DFT results

eskolaite (Cr2O3) / revPBE / bulk modulus: 196 GPa; vs observed: bulk modulus 231 GPa (eskolaite, isothermal, high-pressure XRD)
Cu2MnAl Heusler alloy / PET-OMat (a learned potential that was trained on PBE), at its own relaxed structure and not DFT's / ΔEf: -0.12 eV per atom
γ-CuI / HSE06+D3 / elastic constant C33: 56.5 GPa / elastic constant C44: 21.2 GPa / elastic constant C66: 21.2 GPa; vs observed: C44 18.2 GPa (sphalerite)
corundum-type V2O3 / PBE+D3 / volume per atom: 9.6 Å3/atom; vs observed: volume 9.86 Å³/atom (diffraction)
karrooite (MgTi2O5) (Cmcm) / optB86b-vdW / isotropic shear modulus: 73.3 GPa / effective isotropic Young modulus Y: 192 GPa / Poisson's ratio (polycrystalline average): 0.310 / elastic constant C11: 314 GPa / elastic constant C12: 152 GPa / elastic constant C13: 106 GPa; vs observed: Young's modulus 250 GPa (298 K)
rutile MgF2 (P42/mnm) / revTPSS / volume per atom: 11.1 Å3/atom; vs observed: volume 10.87 Å³/atom (diffraction)
orthorhombic BeSiN2 / HSE06 hybrid DFT / computed energy gap: 6.49 eV
monoclinic In2 Na2 S6 Si1 (Cc, #9), at the r2SCAN geometry / DD-RSH-CAM with spin-orbit coupling / computed minimum direct band gap: 4.45 eV; vs observed: band gap 3.27 eV (monoclinic)
filled skutterudite LaFe4Sb12 / DFT (PBEsol) / isotropic shear modulus: 62.2 GPa / effective isotropic Young modulus Y: 155 GPa / Poisson's ratio (polycrystalline average): 0.242 / elastic constant C11: 215 GPa / elastic constant C12: 42.1 GPa / elastic constant C13: 42.1 GPa; vs observed: shear modulus 57 GPa (skutterudite, 298 K, 99% dense), Young's modulus 141 GPa (ultrasound and nanoindentation), Poisson's ratio 0.23 (skutterudite, 298 K, 99% dense)
cubic RbCaF3 / RPBE / ΔEf: -3.35 eV per atom
tetragonal Ba2 S4 Zr1 (I4/mmm, #139), geometry from r2SCAN plus rVV10 nonlocal correlation / B3LYP / computed energy gap: 1.81 eV
beta-Ga2Se3 (Cc, #9) / DFT-LDA / volume per atom: 23.5 Å3/atom; vs observed: volume 24.56 Å³/atom (diffraction)
antifluorite K2Te / r2SCAN+D4 / ΔEf: -1.20 eV per atom
orthorhombic Br1 S1 Sb1 (Pnma, #62), geometry from r2SCAN plus rVV10 nonlocal correlation / G0W0 from r2SCAN / computed energy gap: 2.67 eV; vs observed: band gap 2.2 eV
L12 FePt3 (Pm-3m) / r2SCAN0 / cell length a: 3.879 Å; vs observed: a = 3.871 Å (L1_2)
LiH (Fm-3m), on the r2SCAN+rVV10 structure / r2SCAN meta-GGA / high-frequency dielectric constant ε∞: 3.90; vs observed: electronic permittivity 3.6 (low temperature)